Calculated properties

Q: What does r2SCAN give for chalcopyrite-type CuPN₂ (ε_biax = -2.4% in the (110) plane) (remark: without LO-TO splitting)?
A: The highest Γ-point phonon frequency is 1051 cm⁻¹.

Q: What does PBEsol give for La5NaS8 (I-4)?
A: The formation enthalpy is -2.17 eV/atom.

Q: What does r2SCAN+SOC give for Al1 Ga3 In1 Sb5 (R3m)?
A: The atomic volume is 30.2 Å³ per atom.

Q: What does DD-RSH-CAM+SOC give for Be2 Cd3 S4 Se1 (R3m)?
A: The calculated direct band gap is 2.041 eV.

Q: What does MACE-MPA-0 (machine-learned potential) give for K1 Nb1 O6 Sc2 (C2/m)?
A: The atomic volume is 13.0 Å³ per atom.

Task: estimate the r2SCAN result for F2 O3 Sn1 Sr2 (P4/nmm).
Answer: formation enthalpy -3.02 eV/atom

Task: estimate the HSE06 result for Cd4HgS5 (I-4m2).
Answer: atomic volume 25.6 Å³ per atom

Task: estimate the r2SCAN result for Cu2 Ga2 Se3 Te1 (C2).
Answer: atomic volume 23.2 Å³ per atom

Q: What does PBEsol give for SrCd2Br5Cl (Cm) (remark: doubtful)?
A: The hole effective mass (harmonic mean over directions) is 2.846 m0.

Task: estimate the vdW-DF2 result for Hg1 Rb2 Se1 (Fm3̄m).
Answer: atomic volume 37.7 Å³ per atom

Q: What does r2SCAN give for HfPbO4 (Cmmm) (remark: without LO-TO splitting)?
A: The highest Γ-point phonon frequency is 726 cm⁻¹.

Task: estimate the PBEsol result for N2 Sc2 Zr1 (Immm) (remark: without LO-TO splitting).
Answer: highest Γ-point phonon frequency 527 cm⁻¹

Task: estimate the PET-MAD-S 1.6 (machine-learned potential) result for Al3 As3 Ga2 P2 (R3m) (remark: without LO-TO splitting).
Answer: highest Γ-point phonon frequency 440 cm⁻¹

Q: What does LDA give for Au1 K2 Sb1 (Cmcm)?
A: The bulk modulus is 23 GPa.

Task: estimate the r2SCAN result for In1 O4 V1 (Cmcm).
Answer: bulk modulus 88 GPa
In the lab, In1 O4 V1 (Cmcm) shows a bulk modulus of 69 GPa (powder, synchrotron X-ray diffraction in a diamond-anvil cell).

Q: What does HSE06 give for Li1 Rb1 Te1 (F4̄3m)?
A: The calculated direct band gap is 2.874 eV.

Task: estimate the PBEsol result for Pt2 Si2 Ti1 Zr1 (P4̄m2) (ε_biax = -0.8% in the (100) plane) (remark: doubtful).
Answer: mean high-frequency relative permittivity 17.22 and zero-frequency electronic refractive index (directional average) 4.150

Task: estimate the r2SCAN result for As2 In5 N3 (R3m).
Answer: electronic density of states near the Fermi level (within about 0.2 eV) 0.107 states/eV per atom

Q: What does HSE06+D3(BJ) give for Br6 Mo1 (P3̄1m) (under an applied pressure of 4.5 GPa)?
A: The calculated direct band gap is 0.380 eV.

Task: estimate the PBEsol result for Ge1 Lu2 Mg1 O6 (R3) (biaxially strained by +2.4% in the (0001) plane, cell otherwise fixed).
Answer: static dielectric constant ε_0 15.7

Q: What does HSE06 give for Au1 Cu1 La1 Mg1 (R3m)?
A: The electronic density of states near the Fermi level (within about 0.2 eV) is 0.625 states/eV per atom and the average v_F is 5.616 10⁵ m/s.

Q: What does HSE06 give for Nb1 Ni1 Ta1 (Ima2)?
A: The calculated electronic band gap is 0.00 eV.

Task: estimate the PET-MAD-S 1.6 (machine-learned potential) result for omega-phase Ti (+1.5% uniaxial deformation along [0001], cell otherwise fixed).
Answer: strain energy per atom 2.840 meV per atom and applied uniaxial stress (σ > 0 for tension) 3.440 GPa

Q: What does PBEsol give for Mg3 O4 Zn1 (P6̄m2) (biaxially strained by +1.5% in the (0001) plane, cell otherwise fixed)?
A: The strain energy per atom is 4.054 meV per atom and the average in-plane normal stress (+ tensile, − compressive) is 4.314 GPa.

Q: What does PET-OMAD-S (machine-learned potential) give for Al2 Ta1 (P4/nmm)?
A: The formation enthalpy is 0.21 eV/atom.

Task: estimate the PET-OMat-S (machine-learned potential) result for Co1 Fe2 (P3̄m1) (ε_biax = +3% in the (0001) plane).
Answer: atomic volume 12.0 Å³ per atom

Q: What does PBEsol give for Ag3 Pd1 (I4/mmm)?
A: The ρ_0λ along c is 9.447 10⁻¹⁶ Ω m² and the relative energy vs. the Pm3̄m polymorph is 0.74 meV per atom.

Q: What does HSE06+D3(BJ) give for Bi3 F4 S4 Sb1 (Pm)?
A: The atomic volume is 18.0 Å³ per atom.

Task: estimate the PBEsol result for Au1 Bi1 Pb1 (F4̄3m).
Answer: atomic volume 27.8 Å³ per atom

Task: estimate the PBEsol result for Al8 In1 (I4/mmm) (remark: without LO-TO splitting).
Answer: highest Γ-point phonon frequency 285 cm⁻¹

Task: estimate the MACE-MPA-0 (machine-learned potential) result for La6 O2 Zr3 (I4/mmm).
Answer: atomic volume 29.3 Å³ per atom

Task: estimate the DD-RSH-CAM result for Al3 Ga1 P1 Sb3 (Pm).
Answer: calculated direct band gap 1.090 eV